Simulation summary

- ScAgO3 [No. 185], at p = 4 GPa: PET-OMAD-S (machine-learned potential) average volume per atom 11.8 Å^3/atom
- ZrSi2O6 [No. 5], uniaxially strained by +3.6% along [010], zero transverse strain: DFT (PBEsol) calculated VBM–CBM gap 5.15 eV
- NbN [No. 189]: MACE-MPA-0 (machine-learned potential) enthalpy of formation -0.96 eV per atom [expt.: NbN (hexagonal): formation enthalpy -56.8 kcal/mol]
- DyNi10Si2 [P4/nmm]: DFT (PBE) cell parameter a 8.158 Å, c 4.664 Å [expt.: a = 8.183, c = 4.66 Å (diffraction)]
- InAlPSb [Pmm2]: revPBE+D3(BJ) calculated VBM–CBM gap 0.38 eV
- CdF2 [No. 136]: PET-MAD-S 1.6 (machine-learned potential) average volume per atom 15.2 Å^3/atom [expt.: CdF2 (Fm-3m): volume 13.03 Å³/atom (diffraction)]
- GaB2N2P [No. 156]: PBE0 calculated VBM–CBM gap 2.44 eV
- W2IrPt [Pmm2], +3% uniaxial strain along [010], other dimensions held: DFT (PBEsol) calculated VBM–CBM gap 0.00 eV
- Al3PAsSb [No. 156]: PET-OMat-S (machine-learned potential) average volume per atom 24.7 Å^3/atom
- ScZnAlC2 [No. 115], at p = 1.5 GPa: DFT (PBEsol) average volume per atom 13.0 Å^3/atom
- GaAlN2 [No. 156], +2% biaxial strain parallel to (0001): HSE06@PBE calculated VBM–CBM gap 3.41 eV
- In2GaAlO6 [P-6m2], -1.5% biaxial strain in the (0001) plane: DFT (PBEsol) E_strain 5.789 meV atom⁻¹, mean in-plane stress σ∥ (positive = tensile) -5.257 GPa
- Nb3Mo3PtAl [No. 25]: DFT (PBE) (remark: doubtful: it includes the strain energy of another functional's geometry) enthalpy of formation -0.24 eV per atom
- NbP [P63/mmc], started as wurtzite: DFT (r2SCAN) (remark: doubtful: it includes the strain energy of another functional's geometry) total energy with respect to the Pnma structure 281.4 meV atom⁻¹
- Na2Zr2MnF14 [No. 12]: PBE+U enthalpy of formation -3.40 eV per atom
- Sc2InN3 [No. 71], +1.2% biaxial strain parallel to (001): DFT (PBEsol) E_strain 4.229 meV atom⁻¹, mean in-plane stress σ∥ (positive = tensile) 4.997 GPa
- Ba2BiTaO6 [R-3]: DFT (PBEsol) total energy with respect to the Amm2 structure -121.8 meV atom⁻¹
- Mo2SeTe3 [No. 156]: rev-vdW-DF2 average volume per atom 24.1 Å^3/atom
- Au2MnO3 [Pmmn]: PBE+U net magnetic moment μ 0.00 μB/atom
- ZrSi [No. 194], -0.8% biaxial strain parallel to (0001): PET-OMat-S (machine-learned potential) average volume per atom 20.6 Å^3/atom [expt.: unstrained ZrSi (Cmcm): volume 17.49 Å³/atom (diffraction)]
- SiSn [Pmma], -3% uniaxial strain along [010]: GFN1-xTB (tight binding) E_strain 4.779 meV atom⁻¹, σ (uniaxial, tension positive) -1.871 GPa
- NbW3Se4Te4 [No. 6], shear strain of +3% between the [010] and [100] directions: PBE+D3(BJ) E_strain 3.893 meV atom⁻¹, τ 1.863 GPa
- WRu3O8 [P2/m], +4.5% biaxial strain in the (001) plane: DFT (r2SCAN) E_strain 35.71 meV atom⁻¹, mean in-plane stress σ∥ (positive = tensile) 12.05 GPa
- 1T-CrSe2, (0001) plane strained biaxially by +1.5%, remaining dimensions unchanged: DFT (r2SCAN) net magnetic moment μ 0.77 μB/atom
- InGaAsSb [Pmm2]: WC average volume per atom 28.9 Å^3/atom
- BaFe2TiO6 [R3]: PET-OMat-S (machine-learned potential) min. optical phonon freq. at Γ (imag. as negative) 115.9 cm-1
- CuCd4As3 [P-6m2]: DFT (PBEsol) mean density of states in a window of roughly ±0.2 eV centred on EF 0.321 states/eV per atom
- Sb3InO4Te2 [No. 38], at p = 8 GPa: DFT (PBEsol) cell parameter a 5.253 Å, unit-cell edge length b 5.275 Å, c 11.88 Å, mass per unit volume 8.064 g/cm³, average distance from each atom to its closest neighbor 2.366 Å, first-shell ⟨d⟩ at the Te site 3.362 Å
- Y2Ga3AlN6 [No. 8]: revTPSS me* 0.29 m0
- Ti2N [No. 164]: GFN1-xTB (tight binding) min. optical phonon freq. at Γ (imag. as negative) 173.7 cm-1
- WVS2Se2 [No. 156], -1% biaxial strain parallel to (0001): vdW-DF-cx mean density of states in a window of roughly ±0.2 eV centred on EF 0.271 states/eV per atom, spin polarization ratio near the Fermi energy -34.69 %, largest local spin magnetic moment μ_spin 0.809 μB
- Zr3O [No. 182]: SevenNet-0 (machine-learned potential) average volume per atom 18.3 Å^3/atom [expt.: Zr3O (R-3c): volume 17.83 Å³/atom (diffraction)]